DFT results

BaTiO3 [Amm2] / GW (G0W0 from PBE) / calculated band gap 3.72 eV [lab value: BaTiO3 (P4mm): band gap = 3.25 eV]
ordered Si₀.₅Ge₂.₅N₄ [Pm], (001) in-plane biaxial strain of -0.8% / HSE06@PBE / calculated band gap 4.12 eV
HgZnSSe [Pmm2], on the lattice of CdZnSSe / PBE (remark: doubtful: the gap is so narrow that the bands may be crossed or inverted) / calculated band gap 0.08 eV
ordered Sc₀.₅Ga₀.₅N [R3̄m] / SCAN / calculated band gap 1.22 eV
AlPtRhFe [Pmmm], uniaxially strained by +3% along [010] / LAK / calculated band gap 0.00 eV
MoSSe [P6̄m2] / GW (G0W0 from PBE) / calculated band gap 1.04 eV [lab value: MoSSe (P3m1): optical gap = 1.78 eV (film, 1 layer, 0 K, photoluminescence of the neutral exciton)]
Ta3NbO10 [Pm] / PBEsol / calculated band gap 2.01 eV
WTi₂CN₂ [P3m1] / PBEsol / calculated band gap 0.00 eV